Computed values

## HfTiMn<sub>4</sub> in F-43m, NSP calculation
r2SCAN meta-GGA results
ρ: 9.45 g cm⁻³
crystal binding energy relative to isolated atoms: 3.93 eV per atom
N(E<sub>F</sub>): 1.716 per eV per atom

## Sn3O5Te in P-1
r2SCAN+rVV10 results
enthalpy of formation: -1.62 eV per atom

## YTiO<sub>3</sub> in Cc
r2SCAN+U results
compression modulus: 146 GPa
observed: YTiO3 (orthorhombic perovskite (GdFeO3 type), Pnma): bulk modulus = 163 GPa (295 K, synchrotron powder XRD in diamond-anvil cell)

## Mn<sub>3</sub>SiB in Pm-3m
PBEsol+DMFT at 600 K with a fixed double counting results
magnetic-ion PDOS normalized to the total DOS at the poorer DMFT gap edge (0 when the gap is absent or determined by a wide band): 0.00 %

## Pt<sub>3</sub>CuSnGe<sub>3</sub> in Pm
r2SCAN+rVV10 results
ρ: 12.20 g cm⁻³
crystal binding energy relative to isolated atoms: 5.10 eV per atom
N(E<sub>F</sub>): 0.269 per eV per atom

## BaCr<sub>2</sub>Te<sub>4</sub> in Pnma
r2SCAN+rVV10 results
total magnetic moment per atom: 0.00 μB/atom

## (110) antifluorite diiridium phosphide surface
r2SCAN meta-GGA results
specific surface energy: 2.08 J/m2

## Ta8Mn7In5 in P4/mmm
r2SCAN meta-GGA results
volume: 17.0 A^3/atom

## boron oxyfluoride in Pnma
derived from diffusion Monte Carlo on cohesion (with LDA's fixed nodes) and from the RPA on formation and cohesion (on r2SCAN's orbitals) results
cohesive energy missed by the RPA: 0.38 eV per atom

## lithium borohydride in P4<sub>2</sub>/m
r2SCAN meta-GGA results
ρ: 0.70 g cm⁻³
formation energy ΔE<sub>cp</sub> relative to the most competing phases: 19 meV/atom
crystal binding energy relative to isolated atoms: 3.21 eV per atom
observed: LiBH4 (orthorhombic, Pnma): density = 0.667 g/cm³ (polycrystal, 298 K, X-ray density from lattice parameters, synchrotron X-ray diffraction)

## NaAgFe<sub>2</sub>S<sub>4</sub> in I-4
r2SCAN meta-GGA results
calculated electronic band gap: 0.82 eV

## As2Se2S in C2/m, (101) surface
r2SCAN+rVV10 results
specific surface energy: 0.24 J/m2

## YBiHfO<sub>5</sub> in Pna2<sub>1</sub>
r2SCAN+rVV10 results
total magnetic moment per atom: 0.00 μB/atom

## GdGaO2 in P21/m
r2SCAN meta-GGA results
ρ: 6.67 g cm⁻³
formation energy ΔE<sub>cp</sub> relative to the most competing phases: 243 meV/atom
crystal binding energy relative to isolated atoms: 5.68 eV per atom
N(E<sub>F</sub>): 0.05 per eV per atom

## Ga3S7 in Cm
r2SCAN+rVV10 results
enthalpy of formation: -0.58 eV per atom

## Li<sub>2</sub>AcV<sub>2</sub>O<sub>6</sub> in I4/mmm
r2SCAN meta-GGA results
calculated electronic band gap: 0.00 eV

## TaMn in P4/nmm
r2SCAN meta-GGA results
volume: 15.8 A^3/atom

## In<sub>2</sub>AlAsP<sub>2</sub> in R-3m
r2SCAN+rVV10 results
enthalpy of formation: -0.36 eV per atom

## NiIn<sub>2</sub>GeO<sub>6</sub> in R3
r2SCAN+U results
ρ: 6.92 g cm⁻³
formation energy ΔE<sub>cp</sub> relative to the most competing phases: 51 meV/atom

## ZnMnO2 in I-42d
r2SCAN+U results
enthalpy of formation: -1.82 eV per atom

## lithium zinc phosphide in P6<sub>3</sub>/mmc
r2SCAN meta-GGA results
ρ: 3.45 g cm⁻³
formation energy ΔE<sub>cp</sub> relative to the most competing phases: 113 meV/atom
crystal binding energy relative to isolated atoms: 2.69 eV per atom

## Cu<sub>3</sub>TeS in Im-3
r2SCAN meta-GGA results
remark: the magnetic order is undecided
largest atomic magnetic moment: 0.06 Bohr magnetons
saturation magnetization: 0.02 T
modulus of the electron spin polarization P(E<sub>F</sub>): 1 %

## Fe9Ti3O16 in P1
r2SCAN+U results
largest atomic magnetic moment: 3.94 Bohr magnetons
saturation magnetization: 1.06 T
energy gain of the FM state over the most stable alternative spin configuration: -60 meV per magnetic atom

## Ni<sub>2</sub>ZrS<sub>4</sub> in P4<sub>1</sub>22
r2SCAN+rVV10 results
enthalpy of formation: -0.97 eV per atom

## CsSrFe3O6 in P21
r2SCAN+U results
enthalpy of formation: -2.03 eV per atom

## β-boron oxide in Cmc2<sub>1</sub>, compare: structure
RPBE against the same structure results
RPBE energy above the lower-energy polymorph in the attempt's report: 85 meV/atom

## Mn<sub>2</sub>ZnGe in I4/mmm
the learned potential PET-OMATPES, at its own relaxed structure and not DFT's results
volume after relaxation with a machine learning potential: 13.68 A^3/atom
formation energy ΔE<sub>f</sub> with structures relaxed and evaluated by a machine-learned interatomic potential: -0.179 eV per atom
machine-learned force field energy above the hull of competing phases at MLFF-optimised geometries: 66 meV/atom

## MgSc<sub>2</sub>TaS<sub>6</sub> in F222
r2SCAN+rVV10 results
volume: 20.3 A^3/atom

## Sr<sub>2</sub>Au<sub>2</sub>SbAs in Pmmn
r2SCAN+rVV10 results
shear modulus: 35 GPa
E-modulus: 88 GPa

## Au<sub>4</sub>S in P2<sub>1</sub>/c
r2SCAN+rVV10 results
total magnetic moment per atom: 0.00 μB/atom

## (001) La<sub>3</sub>Rh<sub>2</sub>Ge<sub>4</sub> surface in C2/m
r2SCAN meta-GGA results
specific surface energy: 0.95 J/m2

## Ca3MnC (calcium manganese carbide) in Pmmm
r2SCAN meta-GGA results
ρ: 2.22 g cm⁻³
formation energy ΔE<sub>cp</sub> relative to the most competing phases: 85 meV/atom
crystal binding energy relative to isolated atoms: 3.43 eV per atom
N(E<sub>F</sub>): 0.64 per eV per atom